First-principles data

Dy1 Hf4 Hg5 in Cmmm was studied in r²SCAN, where its volume per atom equals 22.0 Å³/atom.

Within r²SCAN, Pb1 Sc3 Te6 in C2/m is found to have a volume per atom of 34.4 Å³/atom.

In the lab, Ir1 O6 Sr4 (R-3c) shows a volume of 14.79 Å³/atom (diffraction). Ir1 O6 Sr4 in R-3c was studied in r²SCAN, where its volume per atom equals 14.8 Å³/atom.

ordered Hg0.5Zn0.5Se in I-42d was studied in HSE06, where its volume per atom equals 26.1 Å³/atom.

Fe5 O8 in R-3m was studied in r²SCAN, where its volume per atom equals 10.7 Å³/atom.

Within rev-vdW-DF2, PdS2Cl6 in P-1 is found to have a volume per atom of 25.2 Å³/atom.

As3 Co2 Na1 Ti1 W1 in P3m1 was studied in r²SCAN, where its volume per atom equals 17.4 Å³/atom.

Within r²SCAN, Al3 As3 Ge2 in R3m is found to have a volume per atom of 23.0 Å³/atom.